Calculated properties

formula & symmetry & case & method & remark & cell volume per atom [A^3/atom] & experiment \\
\hline
NbNBr & Pmn21 & - & r2SCAN+D3(BJ) & - & 21.3 & - \\
WSTe & R3m & at 1 GPa & vdW-DF-cx & - & 20.9 & - \\
lanthanum scandate & P3m1 & - & GGA-PBE & - & 14.1 & LaScO3 (Pnma): volume 13.31 Å³/atom (diffraction) \\
SnHgSeTe & Ima2 & - & GGA-PBE & - & 29.9 & - \\
IrLaCsO$_{4}$ & I4mm & - & SevenNet-l3i5 (machine-learned potential) & - & 15.5 & - \\
CoFeO$_{2}$ & P2/m & - & GGA-PBEsol & - & 9.0 & - \\
GeSiC2 & P3m1 & P3m1 order with 25% unlike pairs & GGA-PBEsol & - & 11.2 & - \\
Fe2Co2Ni & I4mm & - & LDA & - & 9.8 & - \\
rock-salt sodium iodide & - & +1.2% biaxial strain in the (001) plane & MACE-MPA-0 (machine-learned potential) & - & 35.5 & unstrained NaI (Fm-3m): volume 33.90 Å³/atom (diffraction) \\
δ-SnAu & - & -1.5% biaxial strain in the (11-20) plane & GGA-PBEsol & - & 22.2 & unstrained SnAu (P63/mmc): volume 22.35 Å³/atom (diffraction) \\
InAl2N3 & P3m1 & -1.5% biaxial strain in the (0001) plane & LDA & - & 11.5 & - \\
2H-silicon carbide & - & +1% biaxial strain in the (0001) plane & Tersoff (force field) & - & 10.5 & unstrained SiC (P63mc): volume 10.34 Å³/atom (diffraction) \\
SbBN$_{2}$ & P$\bar{6}$m2 & - & vdW-DF-cx & - & 12.3 & - \\
RuAuC$_{2}$O$_{6}$ & R$\bar{3}$ & - & MACE-MPA-0 (machine-learned potential) & doubtful: it relaxed to a cell whose proportions differ from the given one's by over 8% & 11.8 & - \\
Ta$_{8}$Ag$_{2}$O$_{21}$ & C2/m & - & r²SCAN & - & 11.3 & - \\
titanium dioxide & P3$_{1}$21 & - & MACE-MPA-0 (machine-learned potential) & - & 19.7 & TiO2 (P42/mnm): volume 10.41 Å³/atom (diffraction) \\
ordered Al$_{0.25}$Ga$_{0.75}$N & Cm & Cm order with 46% unlike pairs & GFN1-xTB (tight binding) & - & 12.8 & - \\
SnAl$_{2}$BaO$_{6}$ & P4/mmm & at 1.5 GPa & GGA-PBEsol & - & 10.6 & - \\
ordered Sc$_{0.6}$In$_{0.2}$Al$_{0.2}$N & R3m & - & PET-OMat-S+D3(BJ) (machine-learned potential) & - & 10.9 & - \\
Ag2CuSn & Pmm2 & -1% uniaxial strain along [001] & LDA & - & 16.5 & - \\
rock-salt indium nitride & Fm$\bar{3}$m & - & GGA-PBE & - & 13.0 & InN (P63mc): volume 15.39 Å³/atom (diffraction) \\
Cr & Im-3m & at 3 GPa & LDA & - & 10.8 & Cr (Im-3m) at ambient pressure: volume 11.99 Å³/atom (diffraction) \\
Ir$_{3}$Ti$_{3}$Ge$_{2}$Si & P3 & - & MACE-MPA-0 (machine-learned potential) & doubtful & 15.2 & - \\
Mo$_{2}$W & Fmmm & -1.5% biaxial strain in the (001) plane & SevenNet-l3i5 (machine-learned potential) & - & 15.9 & - \\